Simulation summary

[r²SCAN+U] V₁₂O₂₉ in C2/m: formation energy per atom = -2.29 eV atom⁻¹
[DFT-r2SCAN] ZrTiN in Pmmn: shear modulus G = 93 GPa, E = 235 GPa
[r²SCAN+U] Cs₂VF₆ in Cmcm: mean atomic volume = 18.3 Å^3/atom
[DFT-r2SCAN] C₂H₇B₇P₂ICl in P2₁/c: shear modulus G = 3 GPa, E = 7 GPa
[r²SCAN+rVV10] strontium orthoplumbate (Sr₂PbO₄) in Pbam: formation energy per atom = -2.33 eV atom⁻¹ [measured: formation enthalpy -1565 kJ/mol (powder, 298.15 K, isoperibol solution calorimetry in 6M HCl)]
[DFT-r2SCAN] K₂Mg₃F₈ in C2/m: formation energy per atom = -3.56 eV atom⁻¹
[r²SCAN+rVV10] Y₂SeS₂ in Pnma: calculated smallest direct band-gap energy E_g,dir = 0.97 eV
[DFT-r2SCAN] Er2CoRu3Ge4 in P-4m2: crystal density = 9.70 g/cm3, formation energy with respect to competing phases = 17 meV atom⁻¹, density of states at the Fermi energy = 0.48 per eV per atom
[DFT-r2SCAN] Ca₅Cu₆O₁₂ in P2/c: formation energy per atom = -1.84 eV atom⁻¹
[DFT-r2SCAN] ordered Mg₀.₂₅Zn₀.₇₅O in Cm: mean atomic volume = 11.8 Å^3/atom
[DFT-r2SCAN] o-Ni₄B₃: B_0 = 277 GPa
[DFT-r2SCAN] SrLa4H10 in R-3m: crystal density = 4.69 g/cm3, formation energy with respect to competing phases = 10 meV atom⁻¹, energy of cohesion = 3.44 eV atom⁻¹, density of states at the Fermi energy = 0.27 per eV per atom
[r²SCAN+rVV10] Bi₂GeTe₄ in R3̄m: B_0 = 32 GPa
[r²SCAN+rVV10] SrPrMgRuO₆ in Pc (remark: 4f moments left out): largest atomic magnetic moment = 1.55 μB, μ_0M = 0.00 T, FM stabilisation energy against the most favourable competing order = -30 meV per magnetic atom
[DFT-PBEsol] beta-MnO2 in P42/mnm: magnetic moment per atom = 0.00 Bohr magnetons per atom
[DFT-r2SCAN] InAsO3 in R3m: shear modulus G = 25 GPa, E = 69 GPa